crystal & symmetry & case & theory & remark & result & measured \\
\hline
Co & Fm-3m & - & PBE & - & Debye temperature from elastic constants 503.2 K & Debye temperature 410 K (cubic) \\
Pb2HfTiO6 & P4mm & - & WC & - & harmonic average of the effective mass of holes over crystal directions 0.531 m0 & - \\
Ta2VN3 & P-6 & - & LDA & without LO-TO splitting & highest phonon wavenumber at q = 0 (without LO–TO splitting) 715 1/cm & - \\
GaIn2BN4 & Cm & under an applied pressure of 4 GPa & HSE06@PBE & - & calculated band-gap energy 1.38 eV & - \\
TaSbV2O10 & P4 & biaxial ε∥ = +0.8%, (001) plane & PET-OMat-S+D3(BJ) (machine-learned potential) & - & total energy per atom referenced to zero strain 0.654 meV per atom; avg. in-plane stress (+ = tension) 0.987 GPa & - \\
CsPdIn & F-43m & under an applied pressure of 1.5 GPa & LDA & - & density of states within about 0.2 eV of the Fermi energy 0.401 states/eV per atom; mean Fermi velocity ⟨vF⟩ 3.841 10⁵ m/s & - \\
CaLaAuSi3 & Amm2 & biaxial ε∥ = -0.75%, (001) plane & LDA & doubtful & density of states within about 0.4 eV of the Fermi energy 0.434 states/eV per atom; total energy per atom referenced to zero strain 1.128 meV per atom & - \\
SnSi3O8 & C2/m & -1% biaxial strain in the (010) plane & r2SCAN & - & atomic volume 8.7 Å3/atom & - \\
AlPN2 & P-6m2 & - & r2SCAN & - & density of states within about 0.2 eV of the Fermi energy 0.367 states/eV per atom; mean Fermi velocity ⟨vF⟩ 5.143 10⁵ m/s & - \\
TaVO5 & Cm & - & AM05 & - & CBM effective mass 3.41 m0 & - \\
scandium(III) chloride (ScCl3) & - & nanosheet & HSEsol & - & IP 9.11 eV & - \\
Ga2AlAs3 & C222 & - & PBE+D3(BJ) & - & atomic volume 23.0 Å3/atom & - \\
fcc elemental silver & - & - & PBE & - & density of states within about 0.2 eV of the Fermi energy 0.275 states/eV per atom; mean Fermi velocity ⟨vF⟩ 13.93 10⁵ m/s; GH 27.26 GPa; VRH-averaged elastic modulus E 74.39 GPa; stiffness matrix element C11 111.0 GPa; stiffness matrix element C12 81.73 GPa & shear modulus 30.3 GPa (293 K, isotropic aggregate), Young's modulus 75.8 GPa (fcc), C11 120 GPa (fcc, single crystal, 298 K), C12 93.4 GPa (single crystal, 293 K) \\
Sn2Si3C5 & Cm & - & PET-OMat-S (machine-learned potential) & - & formation energy per atom 0.23 eV/atom & - \\
In2GaAlP4 & P-4m2 & +1% biaxial strain in the (001) plane & GLLB-SC & - & CBM effective mass 0.15 m0 & - \\
GaAlBN3 & C2221 & - & PBE & - & formation energy per atom -0.82 eV/atom & - \\
Hg2STe & R-3m & using the Pb2STe cell parameters & PBEsol & - & average nearest-neighbor distance 3.037 Å; mean distance d_avg of the 6 nearest atoms from the Hg site 3.086 Å & - \\
Fe3SnGe & R3m & biaxial ε∥ = -2.25%, (0001) plane & MACE-MPA-0 (machine-learned potential) & - & total energy per atom referenced to zero strain 13.00 meV per atom; avg. in-plane stress (+ = tension) -6.636 GPa & - \\
B1 rubidium bromide & - & under an applied pressure of 1 GPa & MACE-MPA-0+D3(BJ) (machine-learned potential) & - & atomic volume 37.7 Å3/atom & RbBr (Fm-3m) at ambient pressure: volume 40.65 Å³/atom (diffraction) \\
B2 CoFe & Pm-3m & at 15 GPa & SevenNet-l3i5 (machine-learned potential) & - & atomic volume 9.9 Å3/atom & CoFe (Pm-3m) at ambient pressure: volume 11.66 Å³/atom (diffraction) \\
hcp nickel & - & - & PBE & - & total energy with respect to the face-centered cubic phase 27.11 meV per atom; Poisson's ratio from the Hill-averaged bulk and shear moduli 0.327; polycrystalline longitudinal sound velocity 5.771 km/s; transverse acoustic velocity vT in polycrystalline form 2.924 km/s; Debye temperature from elastic constants 440.1 K & Ni (Fm-3m): longitudinal speed of sound 6.04 km/s (polycrystal, 295 K), transverse speed of sound 2.96 km/s (polycrystal, 293 K); Ni (phase not stated): Poisson's ratio 0.31 (polycrystal, 298 K, wrought, value given for metal and its alloys), Debye temperature 450 K (low temperature limit) \\
HfZrTiN3 & P-6m2 & biaxial ε∥ = -1%, (0001) plane & PET-OMAD-S (machine-learned potential) & - & total energy per atom referenced to zero strain 3.757 meV per atom; avg. in-plane stress (+ = tension) -5.615 GPa & - \\
KLaZr2O6 & P4/mmm & - & PBE & - & stiffness matrix element C33 319.5 GPa; stiffness matrix element C44 68.07 GPa; Poisson's ratio from the Hill-averaged bulk and shear moduli 0.273; polycrystalline longitudinal sound velocity 7.087 km/s; transverse acoustic velocity vT in polycrystalline form 3.958 km/s; Debye temperature from elastic constants 539.9 K & - \\
LaLuAl2O6 & I-42m & under an applied pressure of 6 GPa & HSE06@PBE & - & calculated band-gap energy 5.65 eV & - \\